According to HSE06, Mg₅Zn (No. 187) has a density of states within about 0.2 eV of the Fermi level of 0.316 states/eV per atom.
At the HSE06+D3(BJ) level, VTaCSe₂ (No. 156) ((11-20) plane strained biaxially by +1.5%, remaining dimensions unchanged) shows a density of states within about 0.2 eV of the Fermi level of 0.167 states/eV per atom, an energy relative to the unstrained cell of 4.694 meV/atom and a mean in-plane stress, positive in tension of 3.173 GPa.
According to r2SCAN, Hf₂GaP (No. 63) has a density of states within about 0.2 eV of the Fermi level of 0.356 states/eV per atom.
At the LDA level, iridium (Ir) (uniaxially strained by -1.5% along [111]) shows a density of states within about 0.2 eV of the Fermi level of 0.899 states/eV per atom, a mean Fermi velocity of 8.008 10⁵ m/s, a Drude plasma energy (mean over directions) of 10.84 eV, a Drude plasma energy (in the basal plane) of 10.87 eV, a Drude plasma energy (along c) of 10.79 eV and a resistivity times mean free path, ρλ (mean over directions) of 3.671 10⁻¹⁶ Ω m². When Ir (Fm-3m) is measured, the product of resistivity and mean free path is 3.8 10⁻¹⁶ Ω m² (film, 295 K, by Fuchs' model, Fuchs-Sondheimer fit of resistivity against thickness).
According to AM05, Ti4Mo3Pt (Pmmm) has a density of states within about 0.2 eV of the Fermi level of 1.024 states/eV per atom.
At the vdW-DF-cx level, Ti₃Ni₂Ga (No. 123) (lattice parameters set to Sc₃Ni₂Ga values) shows a density of states within about 0.2 eV of the Fermi level of 1.373 states/eV per atom, a spin polarisation near the Fermi level of 8.58 % and a largest spin moment on one atom of 0.451 μB.
At the LDA level, Zr₂AgIn (No. 47) shows a density of states within about 0.2 eV of the Fermi level of 0.837 states/eV per atom and a mean Fermi velocity of 4.484 10⁵ m/s.
According to r2SCAN+SOC, In₂GaTe₂Se (No. 164) (remark: doubtful) has a density of states within about 0.2 eV of the Fermi level of 0.403 states/eV per atom.
At the PBEsol level, LiMgPdSn-type CrFeCoGa (remark: doubtful) shows a density of states within about 0.2 eV of the Fermi level of 0.448 states/eV per atom, a mean Fermi velocity of 1.923 10⁵ m/s, a spin polarisation near the Fermi level of 16.89 %, a shear modulus (Hill average) of 91.96 GPa, a Young's modulus (Hill average) of 237.8 GPa and an elastic constant C11 of 253.1 GPa.
According to PBEsol, CaNiCuSi₂ (No. 119) has a density of states within about 0.2 eV of the Fermi level of 0.499 states/eV per atom, a shear modulus (Hill average) of 58.51 GPa, a Young's modulus (Hill average) of 149.4 GPa, an elastic constant C11 of 196.8 GPa, an elastic constant C12 of 49.41 GPa and an elastic constant C13 of 81.33 GPa.
According to HSE06, CuNb2Sb3 (P-4m2) (+0.75% uniaxial strain along [001]) has a density of states within about 0.2 eV of the Fermi level of 0.445 states/eV per atom, an energy relative to the unstrained cell of 0.922 meV/atom and a uniaxial stress, positive in tension of 1.548 GPa.
At the vdW-DF2 level, MoV2S4Se2 (P-3m1) shows a density of states within about 0.2 eV of the Fermi level of 0.641 states/eV per atom, a spin polarisation near the Fermi level of 46.81 % and a largest spin moment on one atom of 1.114 μB.
According to r2SCAN, Au₃SbSe₄ (No. 121) has a density of states within about 0.2 eV of the Fermi level of 0.364 states/eV per atom.
At the PBEsol level, Ag7Sn (Fm-3m) (+1.5% biaxial strain in the (111) plane, other dimensions held) shows a density of states within about 0.2 eV of the Fermi level of 0.258 states/eV per atom, an energy relative to the unstrained cell of 5.895 meV/atom and a mean in-plane stress, positive in tension of 3.454 GPa.
According to r2SCAN+rVV10, TaNi₂Si₂ (No. 139) (lattice parameters set to HfNi₂Si₂ values) has a density of states within about 0.2 eV of the Fermi level of 0.436 states/eV per atom.
According to AM05, TaNiSi (F-43m) (at 10 GPa) has a density of states within about 0.2 eV of the Fermi level of 0.707 states/eV per atom and a mean Fermi velocity of 3.985 10⁵ m/s.